Simulation summary

The (11-20) surface of ScY2AlO6 (P-6m2) (5.3 Å film) was studied in HSEsol, where its ionization energy equals 5.88 eV.
the (001) monoclinic ZrS₂ surface (P2₁/c) (t_film = 6.2 Å) was studied in GGA-PBEsol, where its ionization energy equals 6.42 eV. In experiments on ZrS2 (P-3m1), the ionisation energy is 6.9 eV (single crystal, (001) face, photoemission threshold).